Calculated properties

According to r²SCAN, NiMgKO$_6$I [P312, trigonal] (+3.6% (0001) biaxial strain) has a magnetic moment of 0.2 μB per atom.
At the LDA level, D03 Fe3Ga [Fm-3m] shows a magnetic moment of 1.5 μB per atom.
According to r2SCAN+rVV10, 1T-FeCl$_2$ [P$\bar{3}$m1, trigonal] (1T-type starting structure, octahedral coordination) has a magnetic moment of 1.3 μB per atom. As measured, FeCl2 (R-3m) has a saturation moment per atom of 1.467 μB (single crystal, in a saturating field, 4.2 K, saturation magnetisation above the metamagnetic transition).
At the PBE+U level, BiWVO6 [C2/m] shows a magnetic moment of 0.2 μB per atom.
At the r²SCAN level, Fe$_7$Si$_4$ [P$\bar{6}$m2, hexagonal] (cell parameters taken from Fe$_7$Ge$_4$) shows a magnetic moment of 1.5 μB per atom.
At the r2SCAN+rVV10 level, VReS4 [P-6m2] (on the lattice of MoReS4) shows a magnetic moment of 0.3 μB per atom.
At the rev-vdW-DF2 level, ordered MnSe$_{0.25}$Te$_{0.75}$ [Pmm2, orthorhombic] ([100], [001] shear strain component = +1.8%) shows a magnetic moment of 0.0 μB per atom.
At the r2SCAN+rVV10 level, Ni$_6$FeMn [Cmmm, orthorhombic] (under biaxial strain of +3% in the (001) plane, other dimensions fixed) shows a magnetic moment of 1.4 μB per atom.
At the GGA-PBEsol level, OsK$_2$I$_5$Br [I4mm, tetragonal] shows a magnetic moment of 0.2 μB per atom.
According to GGA-PBE, ordered W$_{0.5}$Mo$_{0.5}$Co$_3$ [P4/mmm, tetragonal] has a magnetic moment of 0.2 μB per atom.
At the LDA level, a nanosheet of VHfS$_4$ (uniaxially strained in-plane by +0.8%, normal to a shortest lattice vector) shows a magnetic moment of 0.1 μB per atom.
At the AM05 level, VTaO4 [P-4m2] shows a magnetic moment of 0.3 μB per atom.
At the r2SCAN+rVV10 level, MoTiS$_2$Te$_2$ [P$\bar{6}$m2, hexagonal] shows a magnetic moment of 0.0 μB per atom.
According to rVV10, tetragonal Mn2Sb [P4/nmm] has a magnetic moment of 0.0 μB per atom. In experiments on it, the saturation moment per atom is 0.627 μB (tetragonal).
At the PW91 level, Co$_3$Ir$_2$Ru [P3m1, trigonal] shows a magnetic moment of 0.8 μB per atom.
At the TPSS level, L12 Fe3Pt [Pm-3m] (+2% uniaxial strain along [001]) shows a magnetic moment of 2.1 μB per atom. Experiment gives unstrained Fe0.75Pt0.25 (alloy, Fm-3m) a saturation moment per atom of 2.27 μB (experiment).
At the optB88-vdW level, Ru$_2$PbSrO$_6$ [I$\bar{4}$2m, tetragonal] (under biaxial strain of +1% in the (110) plane, other dimensions fixed) shows a magnetic moment of 0.3 μB per atom.
According to PBE+D3(BJ), ReMo$_2$NbS$_8$ [P$\bar{6}$m2, hexagonal] (-0.8% (0001) biaxial strain) has a magnetic moment of 0.0 μB per atom.
At the GGA-PBE level, NbV [Pm-3m] (on the lattice of NbW) shows a magnetic moment of 0.0 μB per atom.
At the GGA-PBE level, MnNiCl2Br2 [C2/m] shows a magnetic moment of 1.2 μB per atom.
At the GGA-PBEsol level, FeCoPtNi [Pmmm] shows a magnetic moment of 1.4 μB per atom. Measurements on Fe0.25Co0.25Ni0.25Pt0.25 (alloy, Fm-3m) find a saturation moment per atom of 1.456 μB (50 K, isothermal magnetization curve).
According to TPSS, MnS$_2$ [Fd$\bar{3}$m, cubic] has a magnetic moment of 1.0 μB per atom.
According to PW91, Ru$_2$PbBaO$_6$ [Imm2, orthorhombic] has a magnetic moment of 0.3 μB per atom.
At the WC level, ordered EuGa$_{0.5}$Al$_{1.5}$ [R$\bar{3}$m, rhombohedral] shows a magnetic moment of 2.4 μB per atom.